Calculated properties

Within DFT-LDA, Li2ReCl6 [R-3, No. 148] (remark: doubtful) is found to have a hole mass (harmonic mean over directions) of 2.313 m_e.

Within PET-OMAD-S (machine-learned potential), Ga2NAs [P3m1] is found to have a volume of 16.7 Å³ per atom.

Within PBE+D3(BJ), a sheet of ZrSnSSe3 [Cm, No. 8] (2-layer) is found to have an electron effective mass of 0.60 electron masses.

Within DFT-LDA, a (0001)-oriented β-trisilicon tetranitride surface (slab thickness = 7.3 Å) (remark: doubtful: it includes the strain energy of another functional's geometry) is found to have a surface energy of 3.22 J/m². In the lab, Si3N4 (phase not stated) shows a mean surface energy of 1.8 J/m² (clean powder).

P on the Ge site (P_Ge) (next to 3 Ge and 1 Sn) in SnGe2 [P3m1, No. 156] (1/16 substitution) was studied in DFT (r2SCAN), where its density of states within about 0.4 eV of the Fermi level equals 0.117 states/eV per atom.

ordered Mo0.5W0.5Si2 [Cmmm, No. 65] was studied in DFT (PBEsol), where its mean distance from Mo to its 10 nearest neighbours equals 2.607 Å.

A sheet of tungsten(IV) sulfide (WS2) [P63/mmc, No. 194] (2-layer) was studied in optB88-vdW, where its ionization energy equals 5.49 eV. In the lab, WS2 (R3m) shows an ionisation energy of 5.74 eV (film, 1 layer).

Within DFT-LDA, GeSb2SeTe3 [R3m, No. 160] (remark: doubtful: the gap is so narrow that the bands may be inverted) is found to have a hole mass (harmonic mean over directions) of 0.074 m_e.

a (11-20)-oriented TiHfCN surface [R3m, No. 160] (slab thickness = 6.3 Å) was studied in DFT (PBEsol), where its work function equals 3.49 eV.

Within DFT (r2SCAN), As on the C site (As_C) (3-fold site) in TiAl3C3 [P63/mmc, No. 194] (1/18 substitution) (remark: doubtful: it includes the strain energy of another functional's geometry) is found to have a substitution energy of 0.93 eV.

The (11-20) surface of Co3Ge2 [P-6m2] (7.8 Å film) was studied in r2SCAN+rVV10, where its computed band gap equals 0.00 eV.

Within DFT (PBE), a (010) film of TiMo (approximately 12 Å thick, {110} in cubic notation, with nickel replacing the outermost titanium) is found to have a mean distance to the nearest neighbour of 2.563 Å, a height between the outermost atoms of 8.661 Å and a distance from a replaced site to the nearest atom of the rest of the film of 2.490 Å.

a (100)-oriented Pt3Au2Cu surface [C2/m, No. 12] (slab thickness = 8.6 Å) was studied in BLYP (remark: doubtful: it includes the strain energy of another functional's geometry), where its surface energy equals 1.06 J/m².

CoNi3Si8 [Cmmm] was studied in DFT (PBEsol), where its density of states within about 0.4 eV of the Fermi level equals 0.193 states/eV per atom.

SiGeN2O [P21] was studied in LAK, where its computed band gap equals 4.61 eV.

Within PW91, CoPd [Fd-3m, No. 227] is found to have a computed band gap of 0.00 eV. When Pd0.5Co0.5 (alloy) is measured, the band gap is 0 eV (metallic, no gap).

A neutral Nb-on-Al antisite defect (Nb_Al) in TiNbRu4Al2 [R-3m, No. 166] (32-atom supercell) was studied in DFT (PBEsol), where its mean outward shift of the defect site's first shell of neighbours equals -0.011 Å and its largest shift of a host atom equals 0.059 Å.

a (100)-oriented AuTlSe2 surface [I-4m2, No. 119] (slab thickness = 5.5 Å) was studied in DFT (r2SCAN), where its mean distance to the nearest neighbour equals 2.614 Å, its distance between the film's outermost nuclei equals 5.347 Å and its shortest distance between two atoms equals 2.317 Å.

The (110) face of zinc monoselenide (ZnSe) (slab thickness = 6.0 Å) was studied in BLYP+D3(BJ), where its electron affinity equals 3.43 eV. Experimentally, it has an electron affinity of 4.12 eV ((110) face, photoemission ionisation energy minus band gap).

Within PET-OMAD-S (machine-learned potential), Cd2HgZn2Se3S2 [Cm] is found to have a shear modulus (Hill average) of 20.47 GPa, a Young's modulus (Hill average) of 55.04 GPa, a highest zone-centre vibration of the computed cell of 302.3 cm⁻¹ and an energy of mixing from Cd2HgZn2S5 and Cd2HgZn2Se5 in the Cm structure of -2.069 meV/atom.

SnGe3S6Se2 [R-3m, No. 166] was studied in DFT-LDA, where its energy of mixing from Sn2S3Se and Ge2S3Se in the R-3m structure equals 7.371 meV/atom, its Poisson's ratio (Hill average) equals 0.256, its longitudinal speed of sound in a polycrystal equals 4.437 km/s, its transverse speed of sound in a polycrystal equals 2.542 km/s and its elastic Debye temperature equals 308.3 K.

A neutral vacancy on the Te sublattice (V_Te) in wurtzite magnesium telluride (supercell size: 36 atoms, chemical potential limit: Te-rich) was studied in PBE+D3(BJ) (remark: doubtful: it includes the strain energy of another functional's geometry), where its formation energy equals 3.85 eV.

a (100)-oriented YCo2Ge2 surface [I4/mmm, No. 139] (slab thickness = 3.9 Å) was studied in DFT (PBEsol), where its density of states within about 0.2 eV of the Fermi level equals 0.936 states/eV per atom.

Zr2TaC3 [I4/mmm, No. 139] was studied in DFT (PBEsol), where its formation energy equals -0.86 eV per atom.